DFT results

Task: estimate the PBE result for PtNiGe2 (space group Pmc21, No. 26).
Answer: longest Ge–X distance (X = first-shell neighbor) 2.959 angstrom

Task: estimate the PBEsol result for ScInN2 (space group C2/m, No. 12) (-0.5% biaxial strain in the (001) plane).
Answer: strain energy 0.773 meV atom⁻¹ and average of the two in-plane principal stresses (tension taken as positive) -1.898 GPa

Q: What does PET-OMat-S (machine-learned potential) give for SnWTe8 (space group P422)?
A: The bulk modulus B_0 is 16 GPa.

Task: estimate the PBE result for InBPAs (space group Pmm2, No. 25).
Answer: mean atomic volume 19.4 Å³/atom

Task: estimate the HSE06 result for a nanosheet of Bi2As2SeTe5 (on the lattice of Bi2Sb2SeTe5).
Answer: theoretical bandgap energy 0.86 eV

Q: What does Stillinger-Weber (force field) give for Cd6SSe2Te3 (space group Cm, No. 8)?
A: The lowest zone-centre optic mode frequency (negative when imaginary) is 56.51 cm^-1.

Q: What does r2SCAN+D3(BJ) give for TaMo3S8 (space group P-6m2, No. 187) (-1% biaxial strain in the (0001) plane)?
A: The a-axis lattice constant is 3.177 angstrom, the unit-cell edge length c is 24.66 angstrom, the ρ_calc is 5.588 g/cm^3, the mean NN distance is 2.409 angstrom, the shortest Ta nearest-neighbour distance is 2.433 angstrom and the longest Ta–X distance (X = first-shell neighbor) is 2.433 angstrom.

Task: estimate the Vashishta (force field) result for beta-cristobalite silicon dioxide (space group I-42d, No. 122).
Answer: mean atomic volume 14.5 Å³/atom
As measured, SiO2 (P3221) has a volume of 12.56 Å³/atom (298 K, diffraction).

Q: What does r²SCAN give for Ba2Mn2NiF10 (space group C2/m)?
A: The net magnetization is 0.00 μ_B/atom.

Task: estimate the SevenNet-0 (machine-learned potential) result for Ba2PTaO6 (space group P4/mmm, No. 123) (remark: doubtful: it relaxed to a cell whose proportions differ from the given one's by over 8%).
Answer: Hill-averaged shear modulus G_H 51.33 GPa, VRH Young's modulus 130.8 GPa, C11 238.3 GPa, C12 82.83 GPa, C13 69.64 GPa and C33 82.98 GPa

Task: estimate the r²SCAN result for Na3Cr2FeO6 (space group C2/m).
Answer: maximum local spin moment 4.100 Bohr magnetons

Q: What does PBEsol give for rutile-type CaBr2 (space group P42/mnm) (+2% uniaxial strain along [110], other dimensions held)?
A: The average ε_∞ is 3.210 and the n_∞ (orientational average) is 1.792.

Task: estimate the r²SCAN result for Ge2Si (space group I-4m2, No. 119) (+1% biaxial strain in the (001) plane).
Answer: strain along the (001) plane normal -0.688 %

Q: What does PBEsol give for YScNb2O8 (space group P2) (+0.75% biaxial strain in the (001) plane)?
A: The strain energy is 0.421 meV atom⁻¹ and the average of the two in-plane principal stresses (tension taken as positive) is 1.140 GPa.

Q: What does LDA give for InAl2BAs4 (space group R3m, No. 160)?
A: The lowest zone-centre optic mode frequency (negative when imaginary) is 41.81 cm^-1.

Q: What does MACE-MPA-0 (machine-learned potential) give for BaTi2HfO6 (space group P4/mmm, No. 123)?
A: The lowest zone-centre optic mode frequency (negative when imaginary) is -168.4 cm^-1.

Task: estimate the r²SCAN result for gamma-gallium(II) selenide (space group R3m, No. 160) (+1.2% biaxial strain in the (0001) plane).
Answer: orientationally averaged effective hole mass (harmonic average) 0.288 m_0
Experiment gives GaSe (phase not stated) a hole mass of 0.5 m_e (density-of-states, approximate value, p-type, Hall constant).

Q: What does r²SCAN give for TiTaSiGe (space group Cm, No. 8)?
A: The density of states N(E) averaged over approximately E_F ± 0.2 eV is 0.450 states/eV per atom and the mean Fermi speed is 4.767 10⁵ m/s.

Q: What does PET-OMat-S (machine-learned potential) give for Fe2Co3Pt3 (space group P4mm, No. 99) (+0.5% uniaxial strain along [100])?
A: The strain energy is 0.155 meV atom⁻¹ and the uniaxial normal stress (compression negative) is 0.750 GPa.

Q: What does rigid-ion Morse (force field) give for BaTiO3 (space group Amm2) (+3% uniaxial strain along [010], other dimensions held) (remark: doubtful)?
A: The strain energy is 10.40 meV atom⁻¹ and the uniaxial normal stress (compression negative) is 8.371 GPa.

Task: estimate the LDA result for LaYNi2O6 (space group P4/mmm, No. 123).
Answer: density of states N(E) averaged over approximately E_F ± 0.2 eV 0.276 states/eV per atom

Q: What does r2SCAN+rVV10 give for PdWS2Se2 (space group P2/m, No. 10)?
A: The theoretical bandgap energy is 0.00 eV.

Task: estimate the PBE+U result for MgCoF4 (space group Cmmm, No. 65).
Answer: maximum local spin moment 2.774 Bohr magnetons

Q: What does PBEsol give for PdCdSi (space group Fmmm, No. 69) (at 3 GPa)?
A: The a-axis lattice constant is 5.427 angstrom, the b-axis lattice constant is 7.855 angstrom, the unit-cell edge length c is 9.166 angstrom, the ρ_calc is 8.394 g/cm^3, the mean NN distance is 2.620 angstrom and the shortest Pd nearest-neighbour distance is 2.578 angstrom.

Task: estimate the PET-MAD-S 1.6 (machine-learned potential) result for hafnium mononitride (HfN) (space group P63mc, No. 186) (at 5 GPa).
Answer: mean atomic volume 14.3 Å³/atom
Experiment gives HfN (Fm-3m) at ambient pressure a volume of 11.53 Å³/atom (diffraction).

Q: What does LDA give for nickel thiophosphate (NiPS3) (space group C2/m, No. 12) (+1.2% uniaxial strain along [010]) (remark: not the ground state)?
A: The theoretical bandgap energy is 0.00 eV.
Experimentally, unstrained NiPS3 (monoclinic layered, C2/m) has a band gap of 1.8 eV (single crystal, spectroscopic ellipsometry).

Q: What does PBE give for manganese(II) sulfide (MnS) (space group P63/mmc, No. 194) (remark: not the ground state)?
A: The ρ_calc is 4.427 g/cm^3, the mean NN distance is 2.537 angstrom, the a-axis lattice constant is 3.613 angstrom, the unit-cell edge length c is 5.773 angstrom and the avg. NN distance at the S site (6 neighbors) is 2.537 angstrom.
In the lab, MnS (Fm-3m) shows a density of 3990 kg/m³ (298 K).

Task: estimate the r²SCAN result for WMo3 (space group Cmmm, No. 65) (-1.5% uniaxial strain along [010]) (remark: doubtful).
Answer: strain energy 3.572 meV atom⁻¹

Task: estimate the r²SCAN result for Cd2Al3GaS8 (space group C2, No. 5) (+4.5% biaxial strain in the (010) plane, other dimensions held) (remark: doubtful).
Answer: orientationally averaged effective hole mass (harmonic average) 1.259 m_0

Q: What does PBEsol give for tribarium tungstate (Ba3WO6) (space group R-3, No. 148)?
A: The mean atomic volume is 18.3 Å³/atom.

Q: What does r²SCAN give for Hf3ZrO8 (space group Amm2)?
A: The theoretical smallest valence-to-conduction band gap at the same k-point is 5.059 eV.

Task: estimate the PBEsol result for HgZnS2 (space group P2) (-1.2% uniaxial strain along [001]).
Answer: orientationally averaged effective hole mass (harmonic average) 0.813 m_0, strain energy 0.649 meV atom⁻¹ and uniaxial normal stress (compression negative) -0.824 GPa